Simulation summary

Within HSE06+D3(BJ), digallium triselenide (No. 36) is found to have a calculated band gap of 1.6 eV. When Ga2Se3 (phase not stated) is measured, the band gap is 2.0 eV. AlAsGa₃P₃ (No. 38) was studied in DSH, where its calculated band gap equals 2.1 eV. Within HSE06, BaLaNiO₄ (No. 107) (remark: doubtful: the run may have ended in a false, metastable or unconverged electronic or spin state) is found to have a calculated band gap of 0.0 eV. Within HSEsol, HfNb₄ (No. 12) is found to have a calculated band gap of 0.0 eV. Bi₂CdSe₂Te₂ (No. 5) (lattice parameters set to CdIn₂Te₂Se₂ values) was studied in HSE12, where its calculated band gap equals 0.9 eV. GaIn₄P₄Sb (No. 44) was studied in GW (G₀W₀@r2SCAN), where its calculated band gap equals 0.8 eV. CoIrNbRu (No. 47) (under 6 GPa) was studied in HISS, where its calculated band gap equals 0.0 eV. LiIn2SbTe2 (I-4m2) (+1.5% biaxial strain in the (110) plane, other dimensions held) was studied in RS-DDH, where its calculated band gap equals 1.0 eV. Within HSE06, CsLiS (No. 166) is found to have a calculated band gap of 1.9 eV. ordered Sn₀.₁₂₅Ge₀.₁₂₅Si₀.₇₅ (No. 6) was studied in LDA+SOC, where its calculated band gap equals 0.0 eV. calcium pyroantimonate (No. 12) was studied in r2SCAN+D3(BJ), where its calculated band gap equals 3.1 eV. When Ca2Sb2O7 (Imma) is measured, the band gap is 4.02 eV. scandium sesquitelluride (No. 167) was studied in GW (G₀W₀@r2SCAN), where its calculated band gap equals 1.4 eV. Within HSE06, Cd2Nb2O7 (Fd-3m) is found to have a calculated band gap of 3.5 eV. Within HSE06, BiCsRb₂ (No. 225) is found to have a calculated band gap of 0.8 eV. yttrium orthoniobate (No. 13) was studied in HSE06, where its calculated band gap equals 5.1 eV. Experiment gives YNbO4 (monoclinic fergusonite, C2/c) a band gap of 4.56 eV (powder, 300 K, diffuse reflectance). Within sX-LDA, AgAsGa₂Te₂ (No. 119) is found to have a calculated band gap of 0.4 eV. SnGe2S5Te (P1) was studied in HISS+SOC, where its calculated band gap equals 1.0 eV. Within HSEsol, Ca₂CuSr (No. 99) is found to have a calculated band gap of 0.0 eV. RbLiTeBr6 (P312) was studied in HISS, where its calculated band gap equals 3.6 eV. Within r2SCAN, Al₂As₃BiGa₂ (No. 42) is found to have a calculated band gap of 0.8 eV. KY2F7 (Cmmm) (on the lattice of KSc2F7) was studied in DD-r2SCANH+SOC, where its calculated band gap equals 11.7 eV. Sc2GeSe (R-3m) was studied in HISS, where its calculated band gap equals 0.0 eV. Within HSE06, CuAu-ordered Al₀.₅Ga₀.₅N is found to have a calculated band gap of 4.2 eV. Al₃AsBi₃In (No. 38) (lattice parameters set to InAl₃AsSb₃ values) was studied in r2SCAN, where its calculated band gap equals 0.2 eV.